Calculated properties

Formula	Space group	Case	Functional	Remark	Result	measured
Nb$_2$ZrCN$_2$	Imm2, No. 44	-	r2SCAN+rVV10	-	E$_{form}$ -1.30 eV atom⁻¹	-
ZnLiRbF$_6$	P312, No. 149	uniaxial [0001] strain of -0.75%	GGA-PBEsol	-	atomic volume 15.4 Å³/atom	-
SrRuRhSi2	I-4m2	-	PET-OMat-S (machine-learned potential)	-	G$_H$ 66.36 GPa; Hill-averaged Young's modulus 157.5 GPa; elastic constant C$_{11}$ 217.9 GPa; elastic constant C$_{12}$ 81.88 GPa; elastic constant C$_{13}$ 40.37 GPa; elastic constant C$_{33}$ 87.70 GPa	-
fcc copper	-	uniaxial [001] strain of +1%	HISS	-	theoretical energy gap 0.00 eV	unstrained Cu (Fm-3m): band gap = 0 eV (a metal, no gap)
ScGaTe3	Cmc21	-	rVV10	without LO-TO splitting	ω$_{max}$(Γ) 230 cm-1	-
FeCo3Ni2Zn2N2	Fmmm	-	r²SCAN	-	net magnetic moment μ 0.70 μ_B/atom	-
Te	Fmmm	-	HSE06+D3(BJ)	-	theoretical energy gap 0.00 eV	Te (P3121): band gap = 0.34 eV (bulk)
Ga$_6$AuLa	P4/mmm, No. 123	-	r²SCAN	-	lowest ω$_{opt}$(Γ) (< 0 if imaginary) 49.72 cm-1	-
Zn$_3$PtMg$_3$Ge$_2$	P$\bar{6}$2m, No. 189	-	PET-OMAD-S (machine-learned potential)	without LO-TO splitting	ω$_{max}$(Γ) 233 cm-1	-
NiNbGe	P6$_3$mc, No. 186	keeping the ZrNiGe lattice	WC	-	density of states within about 0.2 eV of the Fermi energy 0.674 states/eV per atom	-
Al$_3$AgPtRu	Amm2, No. 38	-	BLYP	-	atomic volume 16.0 Å³/atom	-
MgCd2Se2Te	Imm2	-	GGA-PBEsol	-	atomic volume 29.5 Å³/atom	-